Formula & Symmetry & Case & Theory & Remark & Net magnetic moment [μB/atom] & experimental value \\
\hline
FeTl$_{2}$BiO$_{6}$ & No. 146 & - & r²SCANh & not the ground state & 0.50 & - \\
Pt$_{6}$CoCr & No. 99 & - & r2SCAN meta-GGA & - & 0.00 & - \\
CuPt$_{4}$Ni$_{3}$ & No. 123 & +3% uniaxial strain along [001] & HSE06 hybrid DFT & - & 0.57 & - \\
Pd$_{6}$TiY$_{2}$ & No. 191 & on the lattice of Y2TiCu6 & mBEEF & - & 0.12 & - \\
FeCo2Sn & P4/mmm & - & r2SCAN meta-GGA & - & 1.48 & FeCo2Sn (Fm-3m): saturation moment per atom 1.295 μB (film, 5 K, magnetometry) \\
Sr2CoPO6 & Fm-3m & - & vdW-DF2 & - & 0.40 & - \\
Co4PdPt3 & P-6m2 & - & OFR2 & - & 1.11 & - \\
VZrS$_{2}$Se$_{2}$ & No. 187 & - & HSE06+D3(BJ) & - & 0.18 & - \\
MnNi5Ga4 & P4/mmm & at 5 GPa & LAK & - & 0.51 & - \\
AlInMn$_{2}$ & No. 123 & - & HSE06 hybrid DFT & doubtful: the cells may differ in a second way, such as a distortion that only some of them made, so their differences needn't come from the stated change & 1.74 & - \\
TlFe$_{7}$N$_{2}$ & No. 123 & - & DFT-LDA & - & 1.22 & - \\
Ti5MoCu4 & P4/mmm & on the lattice of Ti5MoRu4 & vdW-DF-C09 & - & 0.23 & - \\
MoNiMn$_{2}$O$_{6}$ & No. 146 & at 8 GPa & SOGGA11 & - & 0.76 & - \\
Nd$_{2}$CuO$_{4}$ (neodymium cuprate) & No. 139 & - & DFT-LDA & - & 0.79 & - \\
Ba3MgFe2O9 & P-3m1 & - & DFT (PBEsol) & - & 0.00 & - \\
alpha-nickel molybdate & - & - & HSE06 hybrid DFT & - & 0.33 & - \\
Fe$_{2}$Cu$_{2}$Sr$_{3}$O$_{5}$S$_{2}$ & No. 139 & - & r2SCAN meta-GGA & - & 0.67 & - \\
Fe$_{5}$B$_{2}$Si & No. 140 & +0.8% uniaxial strain along [100] & DFT (PBEsol) & - & 0.97 & unstrained Fe5B2Si (tetragonal Cr5B3-type, I4/mcm): saturation moment per atom 1.169 μB (powder, 10 K, M(H) magnetisation) \\
VMnBa$_{2}$O$_{6}$ & No. 225 & at 10 GPa & r²SCAN-L & doubtful & 0.20 & - \\
TiVS4 & P-3m1 & - & DFT-LDA & - & 0.00 & - \\
CoFeMn$_{2}$C$_{4}$ & No. 82 & -3.6% uniaxial strain along [001], other dimensions held & r2SCAN meta-GGA & - & 0.16 & - \\
Ni$_{5}$Pd$_{4}$CoFe & No. 8 & +3% biaxial strain in the (001) plane & r2SCAN meta-GGA & - & 0.93 & - \\
GdOH & No. 166 & - & GAM & - & 2.33 & - \\
Ni$_{5}$Au$_{3}$ & No. 119 & spins ferromagnetic & DFT (PBEsol) & - & 0.29 & - \\
L12 Fe$_{3}$Ge & - & - & DFT-LDA & - & 1.57 & saturation moment per atom 1.65 μB (cubic L1_2 (ε1), 0 K) \\
Ti (titanium) & No. 223 & - & r²SCAN+SOC & - & 0.90 & - \\
Al$_{4}$Cr & No. 87 & spins alternating (001) planes & vdW-DF-cx & - & 0.00 & - \\
Fe2Pt7 & P-31m & +1% uniaxial strain along [0001] & WC & - & 0.94 & - \\
Ni$_{3}$Pt$_{2}$Co$_{2}$ & No. 12 & +2.4% uniaxial strain along [010], other dimensions held & DFT-LDA & - & 0.88 & - \\
AmSb & R-3m & - & SCAN+rVV10 & - & 0.00 & - \\
RuCoFeGe & No. 156 & P3m1 order with 33% unlike pairs & HISS & - & 1.26 & RuCoFeGe (F-43m): saturation moment per atom 1.25 μB (5 K, isothermal magnetisation) \\
SnMnTl$_{2}$Te$_{4}$ & No. 121 & +1% biaxial strain in the (001) plane & BLYP & - & 0.00 & - \\